Computed values

## InAlTe2 (Cc)
PBEsol results
V/N: 29.9 A^3/atom

## W4Nb3Mo (Cm), (001) plane strained biaxially by +0.75%
r2SCAN results
V/N: 16.6 A^3/atom

## CdCN2 (R-3m)
MACE-MPA-0 (machine-learned potential) results
V/N: 8.8 A^3/atom

## Li2CdSnTe4 (I-42m)
SOGGA11 results
V/N: 33.8 A^3/atom

## AgInSTe (Cc)
MACE-MPA-0 (machine-learned potential) results
V/N: 29.9 A^3/atom

## D03 Fe3Ga (Fm-3m), at 2 GPa
rMS-RPBEl results
V/N: 11.8 A^3/atom
expt.: Fe3Ga (Pm-3m) at ambient pressure: volume = 12.45 Å³/atom (diffraction)

## cesium silver bismuth chloride double perovskite, (001) plane strained biaxially by -2.4%
MACE-MPA-0 (machine-learned potential) results
V/N: 32.6 A^3/atom
expt.: unstrained Cs2AgBiCl6 (Fm-3m): volume = 31.43 Å³/atom (293 K, diffraction)

## Zr4PtAg (P4/mmm)
SOGGA results
V/N: 19.9 A^3/atom

## Sc2InAlN4 (C2/m)
BEEF-vdW results
V/N: 11.2 A^3/atom

## In2Al4N5P (P3m1)
LDA results
V/N: 13.2 A^3/atom

## MgGeZn2O4 (Pmm2)
r²SCAN+rVV10 results
V/N: 13.1 A^3/atom

## magnesium hexafluorotitanate (C2/m)
rev-vdW-DF2 results
V/N: 13.9 A^3/atom

## Hg5S4Te (I-4m2)
HISS results
V/N: 27.1 A^3/atom

## Pt2SeS (Fmmm), uniaxially strained by -1.5% along [100]
LDA results
V/N: 19.1 A^3/atom

## BaNi2Si (Pmmn)
r2SCAN results
V/N: 19.8 A^3/atom

## CuAgGeS2Te (Cm), (010) plane strained biaxially by +3%
PET-MAD-S 1.6 (machine-learned potential) results
V/N: 23.9 A^3/atom

## CdHg4Zn3Te8 (P3m1)
LDA results
V/N: 31.4 A^3/atom

## In4Ga2As3Sb3 (P3m1), uniaxially strained by +1% along [1-100]
PBEsol results
V/N: 29.6 A^3/atom

## Si3C (P31m)
LDA results
V/N: 14.4 A^3/atom

## TiCuB (Cmcm), (001) plane strained biaxially by -1.5%
PBEsol results
V/N: 10.4 A^3/atom

## PbMg4SeTe4 (I4/mmm), at 2 GPa
PBEsol results
V/N: 25.4 A^3/atom

## fluorite-type PtSn2, (111) plane strained biaxially by -1%
optB88-vdW results
V/N: 24.1 A^3/atom
expt.: unstrained PtSn2 (Fm-3m): volume = 22.25 Å³/atom (diffraction)

## B19 WIr (Pmma), (100) plane strained biaxially by -1.5%
PBEsol results
V/N: 14.4 A^3/atom
expt.: unstrained WIr (Pmma): volume = 14.78 Å³/atom (diffraction)

## Ta3C2As (P6_3/mmc)
PBEsol results
V/N: 12.8 A^3/atom

## In3GaP2Sb2 (R3m)
PBEsol results
V/N: 28.3 A^3/atom

## MgGeS2 (P63mc)
rVV10 results
V/N: 23.4 A^3/atom

## Mg2CdZnSe4 (Amm2)
PBEsol results
V/N: 25.6 A^3/atom

## BeCd3O4 (I-42m)
MACE-MPA-0 (machine-learned potential) results
V/N: 13.6 A^3/atom

## CuIn3Sb2Te2 (P-4m2), uniaxially strained by -3% along [100]
HISS results
V/N: 31.8 A^3/atom

## Ag2GaO4 (I41/a)
HSE06 results
V/N: 11.7 A^3/atom

## dicalcium cuprate (Immm), uniaxially strained by +1% along [001]
PET-MAD-S 1.6 (machine-learned potential) results
V/N: 12.4 A^3/atom
expt.: unstrained Ca2CuO3 (Immm): volume = 12.56 Å³/atom (diffraction)

## H3SBr (R3m)
PET-OMAD-S+D3(BJ) (machine-learned potential) results
V/N: 14.4 A^3/atom